{"formula": "tetragonal TiPd₅Si", "sg": "P4/mmm", "case": "neutral antisite Ti on the Si sublattice, 28-atom cell", "xc": "DFT-PBEsol", "density of states within about 0.4 eV of the Fermi level [states/eV per atom]": 0.371}
{"formula": "orthorhombic Si₂CN₄", "sg": "Aea2", "case": "Pt substitutional on Si, 12.5% Pt", "xc": "B1WC", "calculated widest gap near the Fermi level [eV]": 1.635, "calculated gap between filled and empty levels [eV]": 1.635}
{"formula": "monoclinic PdPt₅B₄", "sg": "C2", "xc": "DFT-PBEsol", "longitudinal speed of sound in a polycrystal [km/s]": 4.856, "transverse speed of sound in a polycrystal [km/s]": 2.318, "elastic Debye temperature [K]": 338.6}
{"formula": "tetragonal SrCoRuGe₂ (100)", "sg": "I4̄m2", "case": "4.1 Å film", "xc": "r2SCAN+rVV10", "work function [eV]": 3.73}
{"formula": "β-Pu₂O₃", "xc": "vdW-DF2", "largest spin moment on one atom [μB]": 4.942, "experimental value": "ordered moment = 0.6 μB (powder, for Pu, neutron diffraction below the Neel temperature of 19 K)"}
{"formula": "cubic Pd₃In", "sg": "Pm3̄m", "xc": "PBEsol+DMFT", "largest lasting moment of a d shell in the paramagnet [μB]": 0.030, "largest instantaneous moment of a d shell [μB]": 0.672}
{"formula": "orthorhombic ScIn₂S₄", "sg": "Imma", "case": "neutral antisite Sc on the In sublattice (4-fold site), 28-atom cell, from the pure elements", "xc": "PET-MAD-S 1.6 (machine-learned potential)", "formation energy [eV]": -2.98}
{"formula": "monoclinic La₂AgP₂O", "sg": "C2/m", "xc": "MACE-MPA-0 (machine-learned potential)", "volume [Å³ per atom]": 21.2}
{"formula": "trigonal Nb₄V₂CN₅", "sg": "P3m1", "case": "neutral C vacancy defect, 48-atom cell, from the pure elements", "xc": "AM05", "remark": "doubtful: it includes the strain energy of another functional's geometry", "formation energy [eV]": 1.53}
{"formula": "rhombohedral ZnAlSbTe", "sg": "R3m", "xc": "PET-OMAD-S (machine-learned potential)", "formation energy [eV per atom]": -0.26}
{"formula": "rhombohedral BeHgS₂", "sg": "R3m", "case": "neutral Hg vacancy defect, 28-atom cell, from the pure elements", "xc": "r2SCAN+rVV10", "formation energy [eV]": 1.57}
{"formula": "tetragonal ZrTaIr₂", "sg": "P4/mmm", "case": "Ru substitutional on Ir, 1 in 16", "xc": "vdW-DF2", "remark": "doubtful: it includes the strain energy of another functional's geometry", "substitution energy [eV]": 0.47}
{"formula": "tetragonal MgZn₂SnSe₄", "sg": "I4̄2m", "xc": "DSH", "calculated band gap [eV]": 1.60}
{"formula": "monoclinic PbSi₇C₂", "sg": "Cm", "xc": "DFT-PBEsol", "remark": "doubtful: it relaxed to a cell whose proportions differ from the given one's by over 8%", "volume [Å³ per atom]": 17.3}
{"formula": "tetragonal TiNi₉Sb₂", "sg": "P4/mmm", "xc": "DFT-PBEsol", "density of states within about 0.4 eV of the Fermi level [states/eV per atom]": 0.639}
{"formula": "CdSiSb2", "sg": "I-42d", "xc": "DFT-HSE06", "mean electron effective mass [electron masses]": 0.06}